First-principles data

crystal  space group  case  lab value  method  result
(211)-oriented tetragonal ScTiTaOs₄Al surface  P4/mmm, tetragonal  -  -  GGA-PBEsol  surface energy 3.15 J/m²
(111̄)-oriented triclinic bismuth magnesium cadmium telluride Bi₂Mg₁₆Cd₇Te₂₃ surface  P1, triclinic  -  -  r²SCAN  surface energy 0.47 J/m²
Ca4Al6O12(O2)  Fmm2  -  -  HSE  energy relative to competing phases 8 meV atom⁻¹
monoclinic KNaAl₂Te₂S₂  C2/c, monoclinic  -  -  r²SCAN+rVV10  crystallographic density Dx 3.10 g/cm3; energy relative to competing phases 46 meV atom⁻¹; energy of cohesion 3.73 eV/atom
tetragonal CsKLi₄Se₂S  P4/nmm, tetragonal  -  -  HSE  theoretical energy gap 3.45 eV
hexagonal hafnium tin boride Hf₃Sn₂B₃  P6̄m2, hexagonal  -  -  GGA-PBEsol  ΔEf -0.77 eV/atom
monoclinic barium strontium indium oxide Ba₂SrIn₂O₆  C2/m, monoclinic  -  -  HSE  cell volume per atom 16.9 Å³ per atom
triclinic lithium calcium molybdenum selenide Li₂CaMo₆Se₈  P1̄, triclinic  -  -  r²SCAN  magnetization M 0.00 μB per atom
(101̄8)-oriented hexagonal lanthanum indium thorium nitride La₃InTh₂N₄ surface  P6₃/mmc, hexagonal  -  -  r²SCAN  surface energy 1.03 J/m²
(111)-oriented monoclinic NaLa₂SbO₆ surface  P2₁/c, monoclinic  -  -  r²SCAN+U  surface energy 1.12 J/m²
orthorhombic ZrNb₇In₂₀ intermetallic  Cmcm, orthorhombic  -  -  r²SCAN  crystallographic density Dx 8.23 g/cm3; energy relative to competing phases -1 meV atom⁻¹; energy of cohesion 3.69 eV/atom; electronic density of states at the Fermi level N(EF) 0.47 per eV per atom
triclinic indium bismuth oxide In₂₇Bi₂₅O  P1, triclinic  -  -  r²SCAN+rVV10  magnetization M 0.00 μB per atom
rhombohedral Ba₂Cd₂As₂S  R3̄m, rhombohedral  -  -  r²SCAN+rVV10  magnetization M 0.00 μB per atom
triclinic Cu₂C₃S₃  P1̄, triclinic  -  -  r²SCAN  rigidity modulus 25 GPa; Young's modulus of elasticity 65 GPa
orthorhombic titanium aluminum silicide Ti₃Al₂Si₄  Amm2, orthorhombic  -  -  r²SCAN  crystallographic density Dx 3.90 g/cm3; energy relative to competing phases 29 meV atom⁻¹; energy of cohesion 4.96 eV/atom; electronic density of states at the Fermi level N(EF) 0.41 per eV per atom
tetragonal silver copper tantalum telluride AgCu₂TaTe₄  P4̄2m, tetragonal  -  -  r²SCAN+rVV10  incompressibility 32 GPa
monoclinic Zr₈Ge₈Sb₃AsTe₄  Pm, monoclinic  -  -  r²SCAN  incompressibility 97 GPa
rhombohedral sodium mercury telluride Na₁₆Hg₃Te₈  R3̄m, rhombohedral  -  -  r²SCAN  crystallographic density Dx 4.08 g/cm3; energy relative to competing phases 33 meV atom⁻¹; energy of cohesion 2.34 eV/atom
trigonal nickel tantalum oxide Ni₄Ta₂O₉  P3̄c1, trigonal  -  -  HSE  magnetization M 0.00 μB per atom
ScAg3  I4/mmm  -  -  r²SCAN  rigidity modulus 38 GPa; Young's modulus of elasticity 101 GPa
trigonal scandium niobium carbide Sc₆Nb₃C₈  P3̄1m, trigonal  pair: Nb Sc  -  a learned potential  minimum MLIP antisite pair formation energy (cells relaxed with the MLIP, not with DFT) -0.17 eV; MLIP energy of the most stable alternative ordering relative to the crystal (smallest cells, or any cell if clearly below the crystal, relaxed with the MLIP but not DFT) -25 meV atom⁻¹
monoclinic TaOI₃  C2/m, monoclinic  -  -  r²SCAN+rVV10  magnetization M 0.00 μB per atom
hexagonal sodium niobium sulfide NaNbS₂  P6₃/mmc, hexagonal  -  volume 17.81 Å³/atom (diffraction)  r²SCAN  cell volume per atom 17.8 Å³ per atom
KPa3O8  R-3m  -  -  r²SCAN+rVV10  magnetization M 0.00 μB per atom